| crystal | symmetry | case | functional | remark | result | lab value |
|---|---|---|---|---|---|---|
| GeSi2N4 | Imma | under +1.12% shear between [010] and [001] | GFN1-xTB (tight binding) | - | E_strain 0.646 meV atom⁻¹; shear stress component 1.960 GPa | - |
| willemite-II Si3N4 | - | P = 8 GPa | WC | without LO-TO splitting | ω_max(Γ) 956 cm-1 | Si3N4 (P63/m) at ambient pressure: highest zone-centre phonon 1047 cm⁻¹ (Raman) |
| SnCSi2O8 | C2 | biaxial ε_∥ = -0.75%, (001) plane | PBEsol0 | doubtful: it includes the strain energy of another functional's geometry | E_strain -1.187 meV atom⁻¹ | - |
| TaIrO4 | Cmmm | - | PBE | - | DOS within ~0.2 eV of E_F 0.252 states/eV per atom | - |
| NiO | - | freestanding sheet, isotropic in-plane strain of -2% | rigid-ion Morse (force field) | - | lowest Γ-point phonon frequency excluding acoustic modes (imaginary reported as negative) 501.6 cm-1 | - |
| HfCrW | Imma | - | SevenNet-0 (machine-learned potential) | - | cell volume per atom 16.8 Å³/atom | - |
| PtTe | R-3m | - | r2SCAN | - | calculated band-gap energy 0.00 eV | band gap 0 eV (a metal, no gap) |
| PbGe2SeTe2 | P3m1 | - | r2SCAN | - | cell volume per atom 28.6 Å³/atom | - |
| Mg4Hg4S5Se3 | R3m | - | PET-OMat-S (machine-learned potential) | - | formation enthalpy -0.73 eV atom⁻¹ | - |
| ZrNiSi4 | R-3m | fixed TiNiSi4 cell | r2SCAN | - | DOS within ~0.2 eV of E_F 0.237 states/eV per atom | - |
| InGaAlAs3 | P3m1 | - | MACE-MPA-0 (machine-learned potential) | - | formation enthalpy -0.33 eV atom⁻¹ | - |
| Ca2ZrTiO6 | Amm2 | - | PBEsol | doubtful | hole effective mass (harmonic mean over directions) 1.614 mₑ | - |
| GeSn2ZnO4 | Imm2 | P = 3 GPa | rev-vdW-DF2 | - | hole effective mass (harmonic mean over directions) 0.991 mₑ | - |
| zinc-blende AgBr | - | - | PET-OMAD-S (machine-learned potential) | - | formation enthalpy -0.36 eV atom⁻¹ | AgBr (bromargyrite, Fm-3m): formation enthalpy -100.4 kJ/mol (298 K) |
| ZrCuSiAs-type LaMnAsO | - | P = 4 GPa | LDA | - | highest spin moment of any atom 3.840 μB | LaMnAsO (ZrCuSiAs type, P4/nmm) at ambient pressure: ordered moment 3.34 μB (for Mn, G-type antiferromagnetic, approximate value) |
| ScNbO4 | P21 | - | SevenNet-l3i5 (machine-learned potential) | - | cell volume per atom 11.3 Å³/atom | - |
| GeScGaSe4 | I-4m2 | - | PBEsol | - | electronic DOS g(E_F) 0.314 states/eV per atom | - |
| BaSnO2S | P4/mmm | - | CHGNet 0.3.0 (machine-learned potential) | - | modulus of rigidity (Hill average) 36.83 GPa; Hill-averaged Young's modulus 98.86 GPa; C11 215.3 GPa; C12 101.4 GPa; C13 54.72 GPa; C33 132.9 GPa | - |
| LuTaO4 | P-4m2 | - | PBEsol | - | calculated lowest direct bandgap 2.650 eV | - |
| Pb2Sn2SeTe3 | Pmmm | - | MACE-MPA-0 (machine-learned potential) | - | modulus of rigidity (Hill average) 20.50 GPa; Hill-averaged Young's modulus 52.30 GPa; VRH Poisson's ratio 0.276; polycrystalline P-wave velocity 3.068 km/s; v_t (polycrystal) 1.707 km/s; θ_D from elastic constants 176.7 K | - |
| Hf2Ti7 | Amm2 | uniaxial [100] strain of +1% | SCAN | - | DOS within ~0.2 eV of E_F 0.827 states/eV per atom | - |
| PbHfO3 | Imma | - | PBE | - | cell volume per atom 14.1 Å³/atom | PbHfO3 (Pbam): volume 14.10 Å³/atom (100 K, diffraction) |
| RuCoAl2 | I4/mmm | - | MACE-MPA-0 (machine-learned potential) | without LO-TO splitting | ω_max(Γ) 360 cm-1 | - |
| In2GaAlO6 | P-6m2 | uniaxial [0001] strain of +0.8% | PBEsol | - | mean transverse strain ε_trans -0.239 % | - |
| antiperovskite Ti3InN | - | under uniaxial strain of +2.25% in the [110] direction, other dimensions fixed | r2SCAN | - | E_strain 3.169 meV atom⁻¹; axial stress under uniaxial loading (tensile positive) 3.386 GPa | - |
| SrNbSbS6 | P312 | - | LDA | - | unit cell dimension a 6.407 Å; cell parameter along the c axis 6.093 Å; mass density 3.793 g/cm^3; average nearest-neighbor distance ⟨d_NN⟩ 2.486 Å; shortest S–X distance (X in the first shell) 2.418 Å; longest S–X distance (X = first-shell neighbor) 2.495 Å | - |
| Hg6S2Se3Te | P3m1 | - | MACE-MPA-0 (machine-learned potential) | without LO-TO splitting | ω_max(Γ) 227 cm-1 | - |
| Mn2NiO3 | P-3m1 | uniaxial [0001] strain of -0.8% | PBEsol | doubtful | DOS within ~0.2 eV of E_F 0.237 states/eV per atom; degree of spin polarisation around E_F 48.96 %; highest spin moment of any atom 4.187 μB; E_strain -79.44 meV atom⁻¹; axial stress under uniaxial loading (tensile positive) -4.611 GPa | - |
| Na3LiAl4O8 | C2 | fixed LiCu3Al4O8 cell | PBEsol | - | hole effective mass (harmonic mean over directions) 2.405 mₑ | - |
| TaTiSi2 | Cmmm | - | MACE-MPA-0 (machine-learned potential) | - | lowest Γ-point phonon frequency excluding acoustic modes (imaginary reported as negative) 51.53 cm-1 | - |
| ordered Hf0.5Zr0.5O2 | I41/a | - | PBEsol | - | calculated lowest direct bandgap 4.311 eV | - |
| InGa6AlN8 | Pm | biaxial ε_∥ = +1%, (010) plane | PET-OMat-S (machine-learned potential) | - | E_strain 2.562 meV atom⁻¹; average in-plane stress (tensile positive) 3.393 GPa | - |